First-principles data

| compound | space group | case | experiment | functional | remark | result |
|---|---|---|---|---|---|---|
| BaPbZr2O6 | #25 | - | - | MACE-MPA-0 (machine-learned potential) | - | average volume per atom 15.3 Å³ per atom |
| Cu2S | #96 | +0.5% uniaxial strain along [110] | - | DFT (PBEsol) | without LO-TO splitting | maximum zone-center phonon frequency (no LO-TO splitting) 340 cm^-1 |
| PbSi2CGe2 | P3m1 | - | - | PET-OMat-S (machine-learned potential) | - | average volume per atom 21.0 Å³ per atom |
| rutile VO2 | #136 | spins alternating (101) planes | - | r2SCAN meta-GGA | doubtful: it includes the strain energy of another functional's geometry | energy relative to the solution obtained from ferromagnetic initial spins 142.7 meV per V atom |
| Ba2SiN2Cl2 | #12 | - | - | r²SCAN+rVV10 | - | electron band mass 0.50 m_0 |
| Ge8S2Se5Te | #6 | - | - | rev-vdW-DF2 | - | shortest Te nearest-neighbour distance 2.756 Å; largest Te–ligand distance in the first coordination shell 2.789 Å |
| Sc | R-3m | -1% biaxial strain in the (0001) plane | unstrained Sc (P63/mmc): volume 24.81 Å³/atom (diffraction) | PET-MAD-S 1.6 (machine-learned potential) | - | average volume per atom 24.9 Å³ per atom |
| ZrBr2 | - | nanosheet, on the lattice of ZrI2 | - | HSE06@PBE | - | calculated Eg 0.76 eV |
| PbSnPF | Amm2 | - | - | DFT (PBEsol) | - | average volume per atom 22.3 Å³ per atom |
| Cr3AlN | #221 | on the lattice of Cr3GaN | - | DFT-LDA | - | B0 281 GPa |
| MgIrSb2 | R3m | - | - | optB88-vdW | - | calculated Eg 0.00 eV |
| L11 NiCu | - | - | - | PET-OMat-S (machine-learned potential) | - | formation energy per atom 0.01 eV atom⁻¹ |